Computed values

compound	symmetry	case	method	remark	highest optical phonon frequency at Γ [cm^-1]	experiment
VRuPtAu	#47	(100)-plane biaxial strain: +1.5%	MACE-MPA-0 (machine-learned potential)	without LO-TO splitting	199	-
Ta2Nb	#129	-	PBEsol	without LO-TO splitting	205	-
TiMoSi2C4	P3m1	at 4 GPa	PBEsol	without LO-TO splitting	778	-
Ti3Ta2NbFe3Ru3	#35	-	PBEsol	without LO-TO splitting	320	-
rhombohedral Bi2Se3	-	uniaxial strain ∥ [0001]: -1.5%	r2SCAN+D3(BJ)	without LO-TO splitting	183	unstrained Bi2Se3 (R-3m): highest zone-centre phonon = 173 cm⁻¹ (Raman)
GaAlP2	#11	-	PBEsol	without LO-TO splitting	457	-
TaRhCu2	#139	-	PET-MAD-S 1.6 (machine-learned potential)	without LO-TO splitting	236	-
BaRh2As	#166	at the lattice parameters of BaRh2Sb	MACE-MPA-0 (machine-learned potential)	without LO-TO splitting	139	-
Hg4ZnSe2Te3	#160	(11-20)-plane biaxial strain: -3%	PBEsol	doubtful: differences from other cells or methods may come from unequal k-meshes, smearings or other settings; without LO-TO splitting	185	-
NaAlS2	#166	-	PBEsol	without LO-TO splitting	438	-
SrN6	#70	under 2.5 GPa	HSE06	without LO-TO splitting	2243	-
Au2Ni4In2BC	I4/mmm	-	HSE06	without LO-TO splitting	715	-